1. tetragonal NbCo2Al (P4/mmm): PBEsol mean atomic volume 12.4 Å³ per atom
2. zinc-blende ZnSe (F-43m), +1.5% biaxial strain in the (001) plane: AM05 mean atomic volume 23.4 Å³ per atom [experiment: unstrained ZnSe (F-43m): volume = 22.55 Å³/atom (diffraction)]
3. L12 ScAl3, at 20 GPa: LDA average DOS within approximately ±0.2 eV of the Fermi level 0.261 states/eV per atom, mean magnitude of the group velocity on the Fermi surface 8.545 10⁵ m/s
4. cubic TaW2Mo (F-43m): PBEsol lattice parameter a 6.346 Å, density 16.75 g/cm³, mean nearest-neighbour (NN) spacing 2.748 Å